Simulation summary

| Crystal | Space group | Case | Functional | Remark | Highest zone-center phonon [cm-1] | experiment |
|---|---|---|---|---|---|---|
| A-type lanthanum(III) oxide | - | -1% uniaxial strain along [1-100] | PBEsol | without LO-TO splitting | 439 | unstrained La2O3 (P-3m1): highest zone-centre phonon 408 cm⁻¹ (single crystal, Raman spectroscopy) |
| Al6CuLa | P4/mmm, No. 123 | - | PBEsol | without LO-TO splitting | 433 | - |
| ordered PbS0.25Se0.5Te0.25 | P2/m, No. 10 | - | r2SCAN | without LO-TO splitting | 164 | - |
| L12 MnNi3 | Pm-3m | +1.6% biaxial strain in the (001) plane, other dimensions held | MACE-MPA-0 (machine-learned potential) | without LO-TO splitting | 253 | - |
| aluminum monosulfide (AlS) | P6_3/mmc, No. 194 | - | rVV10 | without LO-TO splitting | 482 | - |
| In3Cu2 | P-3m1, No. 164 | - | PET-OMAD-S (machine-learned potential) | without LO-TO splitting | 166 | - |
| lead dichloride (PbCl2) | P2_1/m, No. 11 | +0.5% biaxial strain in the (100) plane | vdW-DF2 | without LO-TO splitting | 183 | - |
| B19 WIr | Pmma | +1.6% biaxial strain in the (001) plane | PBEsol | without LO-TO splitting | 187 | - |
| CuMoZr2 | P4/mmm, No. 123 | - | PBEsol | without LO-TO splitting | 229 | - |
| Al2Mo | Cmmm, No. 65 | - | HSE06 | without LO-TO splitting | 424 | - |
| ordered Sn0.25Si0.75O2 | Immm, No. 71 | - | PET-OMat-S (machine-learned potential) | without LO-TO splitting | 883 | - |
| CuSiAsTe | R3m, No. 160 | - | PET-OMAD-S (machine-learned potential) | without LO-TO splitting | 363 | - |
| ZnLuPO | R-3m, No. 166 | - | r2SCAN | without LO-TO splitting | 491 | - |
| CaAl2O4 | P21/m | -1.6% biaxial strain in the (001) plane | PBEsol | without LO-TO splitting | 784 | - |
| AgCuFr2O4 | Amm2, No. 38 | +1% uniaxial strain along [100] | HSE06 | without LO-TO splitting | 648 | - |
| Ti4CN2O | P2/m, No. 10 | - | MACE-MPA-0 (machine-learned potential) | without LO-TO splitting | 624 | - |